Crystal  Symmetry  System  Functional  Cell volume per atom [Å³ per atom]  experiment
CsPd4Ga3  P4/mmm  -  r2SCAN+rVV10  21.5  -
Ba2F5Tl  R3m, No. 160  -  r2SCAN+rVV10  21.1  -
Bi2C2Ge2Na2O13Rb2  C2, No. 5  -  r²SCAN  14.8  -
LiMgCd3InO6  Fdd2  -  r²SCAN  11.7  -
ordered In0.5Ga0.5I2  Pnna, No. 52  -  r2SCAN+rVV10  39.9  -
ThGeTe  Imm2  -  r²SCAN  27.5  -
ordered Cs0.5Li0.5CaReO5  P2_1, No. 4  -  r²SCAN  15.3  -
InS6Sm3  Pnnm, No. 58  -  r²SCAN  22.5  volume = 21.95 Å³/atom (diffraction)
Ca6O8Zr  Fm-3m, No. 225  -  r2SCAN0  14.3  -
GeNa2Se3  P2_1/c, No. 14  -  r2SCAN+rVV10  25.9  -
NaTaO3  R-3c  -  r²SCAN  11.8  NaTaO3 (Pnma): volume = 12.54 Å³/atom (diffraction)
K2ScSb3Se4  R-3m  -  r2SCAN+rVV10  27.8  -
Al2CoGaO6  Cm, No. 8  -  r²SCAN  9.6  -
AgCdIn2O12V3  C2/c, No. 15  -  r²SCAN  14.3  -
BiNbO5  P2_1/c, No. 14  -  r²SCAN  12.7  -
Ni31FeO32  Pm-3m  -  r2SCAN+U  9.2  -
InSbO2F4  P2/c  -  r2SCAN+rVV10  12.9  -
CuLiLu2Se4  Pm, No. 6  -  r2SCAN+rVV10  22.8  -
GeS3Si  P-1, No. 2  -  r2SCAN+rVV10  23.6  -
Co2AlB2  C2/m  -  r²SCAN  8.7  -
Al3BaN4Na  P-1, No. 2  -  HSE06  12.8  -
VW6MnZn8Al16  P2/m  -  r2SCAN+rVV10  14.4  -
B2O9S2  C2, No. 5  -  r2SCAN+rVV10  10.4  -
Zr7TiNi8CAs7  Pm  -  PBEsol  14.4  -
C2GaZr3  P6_3/mmc, No. 194  -  r²SCAN  15.7  -
BaLa4NiS4  Cmcm  -  r²SCAN  26.6  -
Os3PdPtRu5  R3m, No. 160  -  HSE06+D3  13.3  -
B2CoFe2  P4/mbm, No. 127  -  r²SCAN  8.6  -
L21 Co2GaTi  -  -  r²SCAN  12.3  volume = 12.47 Å³/atom (diffraction)
BaN3Th2  P-3m1, No. 164  NM calculation  r²SCAN  19.1  -
Ag8F48Ta7Te  Amm2, No. 38  -  r²SCAN  14.8  -
AcSi2  I4_1/amd, No. 141  -  r2SCAN+rVV10  23.7  -